ZrTiN [Pmn2$_{1}$, No. 31] by GGA-PBE => lattice constant a 3.174 angstrom, b lattice parameter 5.196 angstrom, lattice parameter c 5.196 angstrom, ρ 5.934 g/cc, average nearest-neighbour interatomic distance 2.152 angstrom, average bond length from Zr to its 3 closest atoms 2.257 angstrom
ordered AlTe$_{0.5}$Se$_{0.5}$, sheet, two layers, turned 180°, Se over a hollow by PBE+D3(BJ) => lattice constant a 3.903 angstrom, average nearest-neighbour interatomic distance 2.550 angstrom, thickness excluding van der Waals radii 13.34 angstrom, center-to-center interlayer distance 8.321 angstrom
GeSSe, sheet, two layers, parallel, Se over Se by PBE+D3(BJ) => lattice constant a 3.510 angstrom, average nearest-neighbour interatomic distance 2.480 angstrom, thickness excluding van der Waals radii 8.743 angstrom, center-to-center interlayer distance 5.837 angstrom
ordered Hf$_{0.5}$Ti$_{0.5}$N [P$\bar{3}$m1, No. 164] by GGA-PBE => lattice constant a 3.077 angstrom, lattice parameter c 5.414 angstrom, ρ 9.517 g/cc, average nearest-neighbour interatomic distance 2.216 angstrom, average bond length from Ti to its 6 closest atoms 2.199 angstrom
Pt2SeTe, sheet, two layers, turned 180°, Se over Pt by PBE+D3(BJ) => lattice constant a 3.837 angstrom, average nearest-neighbour interatomic distance 2.528 angstrom, thickness excluding van der Waals radii 10.65 angstrom, center-to-center interlayer distance 6.681 angstrom
PbSe, sheet, two layers, parallel, Pb over a hollow by rev-vdW-DF2 => lattice constant a 4.113 angstrom, average nearest-neighbour interatomic distance 2.827 angstrom, thickness excluding van der Waals radii 5.771 angstrom, center-to-center interlayer distance 4.237 angstrom
TaWMo [Fmm2, No. 42] by DFT-LDA => lattice constant a 3.162 angstrom, b lattice parameter 4.510 angstrom, lattice parameter c 13.36 angstrom, ρ 16.06 g/cc, average nearest-neighbour interatomic distance 2.702 angstrom, average bond length from Ta to its 8 closest atoms 2.756 angstrom
ZrN [P63/mmc] by GGA-PBE => lattice constant a 3.192 angstrom, lattice parameter c 5.495 angstrom, ρ 7.207 g/cc, average nearest-neighbour interatomic distance 2.299 angstrom, average bond length from Zr to its 6 closest atoms 2.299 angstrom [observed: ZrN (NaCl type, Fm-3m): density = 7.349 g/cm³ (X-ray density)]
ZnIn$_{2}$S$_{4}$, sheet, two layers, turned 180°, S over Zn by PBE+D3(BJ) => lattice constant a 3.879 angstrom, average nearest-neighbour interatomic distance 2.438 angstrom, thickness excluding van der Waals radii 21.82 angstrom, center-to-center interlayer distance 12.34 angstrom
BiSbSeTe2, sheet by PBE+D3(BJ) => lattice constant a 4.217 angstrom, average nearest-neighbour interatomic distance 3.010 angstrom, thickness excluding van der Waals radii 7.180 angstrom
PtSe$_{2}$, sheet, two layers, parallel, Se over Se by PBE+D3(BJ) => lattice constant a 3.707 angstrom, average nearest-neighbour interatomic distance 2.516 angstrom, thickness excluding van der Waals radii 8.822 angstrom, center-to-center interlayer distance 6.174 angstrom
WS$_{2}$, sheet, two layers, parallel, S over W by PBE+D3(BJ) => lattice constant a 3.157 angstrom, average nearest-neighbour interatomic distance 2.409 angstrom, thickness excluding van der Waals radii 9.222 angstrom, center-to-center interlayer distance 6.069 angstrom
Ge$_{2}$Sb$_{2}$S$_{5}$, sheet, two layers, parallel, S over a deeper S by r2SCAN+rVV10 => lattice constant a 3.847 angstrom, average nearest-neighbour interatomic distance 2.668 angstrom, thickness excluding van der Waals radii 28.24 angstrom, center-to-center interlayer distance 15.55 angstrom
HfTe$_{2}$, sheet, two layers, parallel, Te over Te by PBE+D3(BJ) => lattice constant a 3.893 angstrom, average nearest-neighbour interatomic distance 2.875 angstrom, thickness excluding van der Waals radii 10.96 angstrom, center-to-center interlayer distance 7.370 angstrom
NbNi3 [Pmmn] by GGA-PBE => lattice constant a 4.253 angstrom, b lattice parameter 5.112 angstrom, lattice parameter c 4.551 angstrom, ρ 9.027 g/cc, average nearest-neighbour interatomic distance 2.533 angstrom, average bond length from Nb to its 12 closest atoms 2.607 angstrom [observed: a = 4.25, b = 5.11, c = 4.54 Å (diffraction, on the paper's own axes)]
ordered In$_{0.5}$Ga$_{0.5}$Se, sheet, two layers, turned 180°, Se over a hollow by PBE+D3(BJ) => lattice constant a 3.902 angstrom, average nearest-neighbour interatomic distance 2.575 angstrom, thickness excluding van der Waals radii 13.21 angstrom, center-to-center interlayer distance 8.094 angstrom